Crystal & Symmetry & Case & Theory & Remark & Result & observed \\
\hline
MoRu$_2$Si$_3$Zr$_3$ & No. 38 & -1.5% uniaxial strain along [001] & GGA-PBEsol & doubtful: the average over energy may be far from the value at the Fermi level itself, and can even change the other way & density of states within about 0.2 eV of the Fermi energy 0.367 states/eV per atom & - \\
Te3Se4 & C2/m & at 6 GPa & r2SCAN+D4 & - & density of states within about 0.2 eV of the Fermi energy 0.349 states/eV per atom & - \\
Au$_3$CoSn$_4$ & No. 164 & - & r²SCAN & - & density of states within about 0.2 eV of the Fermi energy 0.405 states/eV per atom & - \\
CuNi3S4 & P-43m & - & DFT-LDA & - & density of states within about 0.2 eV of the Fermi energy 0.893 states/eV per atom & - \\
AsSb2Te4 & R-3m & - & HSE & - & density of states within about 0.2 eV of the Fermi energy 0.445 states/eV per atom & - \\
AlInPt$_6$ & No. 123 & - & HSE12s & - & density of states within about 0.2 eV of the Fermi energy 0.567 states/eV per atom & - \\
Co$_4$Ni$_3$Pd$_2$Pt & No. 99 & at 15 GPa & GGA-PBEsol & - & density of states within about 0.2 eV of the Fermi energy 1.250 states/eV per atom; spin polarization around the Fermi energy -68.58 %; largest on-site spin moment 1.806 Bohr magnetons & - \\
Ca2FeMoO6 & Fm-3m & - & WC & - & density of states within about 0.2 eV of the Fermi energy 0.466 states/eV per atom; spin polarization around the Fermi energy -30.10 %; largest on-site spin moment 1.331 Bohr magnetons & Ca2FeMoO6 (P21/c): ordered moment = 4 μB (for Fe, neutron diffraction) \\
GeSn$_2$Te$_6$ & No. 164 & - & rev-vdW-DF2 & - & density of states within about 0.2 eV of the Fermi energy 0.603 states/eV per atom & - \\
Ni3AuIn2 & P6/mmm & -2.4% biaxial strain in the (0001) plane & GGA-PBEsol & - & density of states within about 0.2 eV of the Fermi energy 0.793 states/eV per atom; E(ε) − E(0) 18.22 meV/atom; average of the two in-plane principal stresses (tension taken as positive) -7.777 GPa & - \\
D022-type AlNi$_3$ & - & - & HISS & doubtful: it relaxed to a cell whose proportions differ from the given one's by over 8% & density of states within about 0.2 eV of the Fermi energy 0.370 states/eV per atom; mean Fermi velocity ⟨v$_F$⟩ 5.606 10⁵ m/s; G$_{Hill}$ 64.61 GPa; polycrystalline Young's modulus (Hill) 175.2 GPa; elastic stiffness coefficient c$_{11}$ 294.4 GPa; elastic stiffness coefficient c$_{12}$ 115.9 GPa & AlNi3 (L1_2, Pm-3m): shear modulus = 77.3 GPa; AlNi3 (γ', Pm-3m): Young's modulus = 201 GPa (polycrystalline average) \\
antiperovskite Sc3InN & Pm-3m & at 4.5 GPa & LAK & - & density of states within about 0.2 eV of the Fermi energy 0.486 states/eV per atom & - \\
Ag$_3$Al$_3$Co$_2$ & No. 123 & at 10 GPa & HSE & - & density of states within about 0.2 eV of the Fermi energy 0.252 states/eV per atom; spin polarization around the Fermi energy -13.92 %; largest on-site spin moment 1.493 Bohr magnetons & - \\
Ga$_5$Ru$_4$Zn & No. 123 & - & GGA-PBEsol & - & density of states within about 0.2 eV of the Fermi energy 0.578 states/eV per atom; G$_{Hill}$ 77.60 GPa; polycrystalline Young's modulus (Hill) 204.3 GPa; elastic stiffness coefficient c$_{11}$ 266.7 GPa; elastic stiffness coefficient c$_{12}$ 153.5 GPa; elastic stiffness coefficient c$_{13}$ 134.0 GPa & - \\
CHfN$_4$Zr$_4$ & No. 160 & +1.5% uniaxial strain along [1-100], other dimensions held & r²SCAN & - & density of states within about 0.2 eV of the Fermi energy 0.304 states/eV per atom; E(ε) − E(0) 3.649 meV/atom; uniaxial stress σ (positive in tension) 6.657 GPa & - \\
MnPPd$_5$ & No. 123 & on the lattice of MnNi5P & WC & - & density of states within about 0.2 eV of the Fermi energy 0.232 states/eV per atom; spin polarization around the Fermi energy 63.68 %; largest on-site spin moment 3.406 Bohr magnetons & - \\
SeTeZr & No. 12 & +1.6% uniaxial strain along [010], other dimensions held & vdW-DF-cx & - & density of states within about 0.2 eV of the Fermi energy 0.109 states/eV per atom & - \\
CoNiPd$_3$ & No. 8 & on the lattice of Pd3RhNi & GGA-PBEsol & - & density of states within about 0.2 eV of the Fermi energy 1.261 states/eV per atom; spin polarization around the Fermi energy -77.40 %; largest on-site spin moment 2.048 Bohr magnetons & - \\
L12 Au$_3$Cu & - & +1% biaxial strain in the (111) plane & r²SCAN & doubtful & density of states within about 0.2 eV of the Fermi energy 0.307 states/eV per atom; mean Fermi velocity ⟨v$_F$⟩ 9.180 10⁵ m/s; E(ε) − E(0) 1.323 meV/atom & - \\
CuV$_2$ & No. 69 & +0.8% biaxial strain in the (001) plane & SG4 & - & density of states within about 0.2 eV of the Fermi energy 0.837 states/eV per atom; mean Fermi velocity ⟨v$_F$⟩ 3.269 10⁵ m/s; E(ε) − E(0) 1.321 meV/atom; average of the two in-plane principal stresses (tension taken as positive) 2.065 GPa & - \\
CuLa$_2$Ni & No. 123 & - & r²SCAN & - & density of states within about 0.2 eV of the Fermi energy 0.936 states/eV per atom; mean Fermi velocity ⟨v$_F$⟩ 4.113 10⁵ m/s; energy relative to the P21/m phase 66.51 meV/atom & - \\
N$_4$UW & No. 123 & +1.5% biaxial strain in the (001) plane, other dimensions held & GGA-PBEsol & - & density of states within about 0.2 eV of the Fermi energy 0.431 states/eV per atom; E(ε) − E(0) 11.04 meV/atom; average of the two in-plane principal stresses (tension taken as positive) 10.51 GPa & - \\
Hf$_4$N$_4$Zr & No. 87 & - & optB88-vdW & - & density of states within about 0.2 eV of the Fermi energy 0.418 states/eV per atom & - \\
Ag$_2$Co$_2$In$_3$Sb$_3$ & No. 156 & -3.6% uniaxial strain along [1-100], other dimensions held & rev-vdW-DF2 & - & density of states within about 0.2 eV of the Fermi energy 0.572 states/eV per atom; E(ε) − E(0) 8.832 meV/atom; uniaxial stress σ (positive in tension) -3.917 GPa & - \\